First-principles data

Sb2Se5 in C2/m; GW (G0W0@r²SCAN); calculated band gap: 1.33 eV
Bi4Se3SCl4 in Pm; HSE06@PBE; calculated band gap: 2.41 eV
CdHg4SeSTe3 in Pm; PBE0; calculated band gap: 0.47 eV
AgIn2AsSe2 in I-4m2, (100) face, 10.7 Å thick layer; PBEsol; calculated band gap: 0.00 eV
CuI in P-3m1; HISS+SOC; calculated band gap: 3.12 eV [experimental value: CuI (γ, F-43m): band gap 3.1 eV (direct)]
Y2C3N6 in R-3c; LDA; calculated band gap: 3.83 eV
Cs3Bi2Cl9 in P321, (0001) face, 9.4 Å thick layer; HSE06; calculated band gap: 4.07 eV [experimental value: Cs3Bi2Cl9 (Pnma): optical gap 3.28 eV (the energy of the exciton peak, at room temperature, by spectroscopic ellipsometry, on a single crystal)]
Fe3Al5 in P4/mmm, (110) surface, 6.2 Å film; r2SCAN (remark: doubtful); calculated band gap: 0.00 eV
BaCaTe4 in P4/nbm, (100) face, 3.4 Å thick layer; HSE06; calculated band gap: 1.55 eV
V3B2 in P4/mbm, (101) face, 7.9 Å thick layer; PBEsol; calculated band gap: 0.00 eV [experimental value: bulk V3B2 (P4/mbm): band gap 0 eV (metallic, no gap)]
Hf2MoPtSi2 in Pmc2_1, (010) face, 15.4 Å thick layer; HSE06; calculated band gap: 0.00 eV
Mn3Co in P4/mmm, (110) face, 5.9 Å thick layer; r2SCAN; calculated band gap: 0.00 eV